DFT results

compound; symmetry; system; measured; theory; remark; result
rhombohedral CoGe (cobalt monogermanide); R-3m; +1% biaxial strain in the (11-20) plane, other dimensions held; -; rev-vdW-DF2; -; magnetization M 0.12 μB/atom
Mo2S3Se; -; ultrathin sheet, +1.2% biaxial strain in its plane; -; MS2; doubtful; ionization potential 6.08 eV
rhombohedral Al2O3 (alumina); R3m; -; Al2O3 (sapphire, R-3c): band gap = 9.0 eV; DFT (LDA); -; calculated minimum vertical band gap 4.013 eV
hexagonal AlBNAs; P-6m2; -; -; r2SCAN+D3(BJ); doubtful; lowest ω_opt(Γ) (< 0 if imaginary) -38.90 cm⁻¹
monoclinic copper indium aluminum oxide Cu2InAlO4; C2/m; -; -; SevenNet-0 (machine-learned potential); -; average volume per atom 12.3 Å³ per atom
hexagonal MoSSe; P-6m2; -0.5% uniaxial strain along [11-20]; MoSSe (P3m1): optical gap = 1.68 eV (film, 1 layer, photoluminescence); r2SCAN+rVV10; -; calculated VBM–CBM gap 0.78 eV
ε-tantalum nitride; P-62m; -; -; DFT-PBE; -; "single-crystal elastic constant C33 652.5 GPa; single-crystal elastic constant C44 186.2 GPa; Hill-averaged Poisson ratio 0.253; longitudinal wave velocity of the polycrystalline aggregate 6.263 km/s; S-wave velocity of the polycrystalline material 3.604 km/s; Θ_D (elastic) 527.1 K"
tetragonal barium lanthanum tantalum oxide Ba2LaTaO6; P4/mmm; -; -; DFT-PBEsol; -; E_form -2.90 eV per atom
paraelectric lithium tantalate; -; -; -; DFT-PBEsol; without LO-TO splitting; ω_max(Γ) 904 cm⁻¹
InGaN2; P3m1; +1.5% biaxial strain in the (0001) plane; -; DFT (LDA); without LO-TO splitting; ω_max(Γ) 651 cm⁻¹
tetragonal copper manganese antimonide CuMnSb; I-4m2; +2% uniaxial strain along [110]; -; PET-OMat-S (machine-learned potential); -; "ΔE vs. the undeformed cell 1.102 meV atom⁻¹; uniaxial stress (tension positive) 0.903 GPa"
cubic tin silicide SnSi7; P-43m; +0.5% uniaxial strain along [110]; -; PBEsol+SOC; doubtful: the gap is so narrow that the bands may be crossed or inverted; calculated minimum vertical band gap 0.044 eV
cubic niobium nitride; -; -; volume = 10.52 Å³/atom (diffraction); PET-OMAD-S (machine-learned potential); -; average volume per atom 10.5 Å³ per atom
cubic LaAlO3; Pm-3m; +4.5% biaxial strain in the (111) plane, other dimensions held; -; DFT-PBE; -; "mean NN distance 2.122 Å; shortest O–X distance (X in the first shell) 1.967 Å; maximum distance from O to its first-shell neighbors 1.967 Å"
WMoN3F3; Cm; -2.4% biaxial strain in the (100) plane; -; DFT-PBEsol; -; "density of states N(E) averaged over approximately E_F ± 0.2 eV 0.389 states/eV per atom; ΔE vs. the undeformed cell 17.26 meV atom⁻¹; average in-plane stress (tensile positive) -7.354 GPa"
hexagonal Lu2MoN2O2; P-6m2; -; -; DFT-PBEsol; -; "theoretical density 9.324 g cm⁻³; mean NN distance 2.133 Å; a-axis length 3.304 Å; c-axis length 9.529 Å; average distance from the Lu site to its 6 nearest neighbors 2.326 Å"
orthorhombic magnesium copper vanadium oxide MgCuVO4; Cmcm; -; a = 5.693, b = 8.706, c = 6.279 Å (single crystal, single-crystal X-ray diffraction, on the paper's own axes); PBE+U; -; "a-axis length 5.795 Å; cell parameter along the b axis 8.768 Å; c-axis length 6.304 Å"
monoclinic copper zinc oxide CuZnO2; Cm; -; -; MACE-MPA-0 (machine-learned potential); -; E_form -1.02 eV per atom
tetragonal strontium hafnium titanium oxide Sr3HfTiO7; I4mm; +1% biaxial strain in the (110) plane; -; PET-OMAD-S (machine-learned potential); -; "ΔE vs. the undeformed cell 2.274 meV atom⁻¹; average in-plane stress (tensile positive) 2.618 GPa"
rhombohedral HfSiC2; R3m; +2.25% biaxial strain in the (0001) plane, other dimensions held; -; DFT-PBE; -; calculated VBM–CBM gap 1.32 eV
NaYbS2; R-3m; on the lattice of NaYbSe2; -; DFT-PBE; -; "lowest ω_opt(Γ) (< 0 if imaginary) 71.85 cm⁻¹; average electronic part of the relative permittivity 4.853; static refractive index n(0) averaged over directions 2.203; birefringence Δn (n_e − n_o) -0.300"
rhombohedral manganese ruthenium oxide MnRuO3; R3c; -2% biaxial strain in the (0001) plane; -; DFT-PBE; -; "a-axis length 4.907 Å; c-axis length 14.63 Å; theoretical density 6.660 g cm⁻³; mean NN distance 1.947 Å; shortest O–X distance (X in the first shell) 1.925 Å; maximum distance from O to its first-shell neighbors 2.107 Å"
Pd4Cu5Sn3; P3m1; -; -; PET-OMat-S (machine-learned potential); without LO-TO splitting; ω_max(Γ) 179 cm⁻¹
TiSiC2; P3m1; -1% biaxial strain in the (0001) plane; -; DFT-PBEsol; -; lowest ω_opt(Γ) (< 0 if imaginary) 79.39 cm⁻¹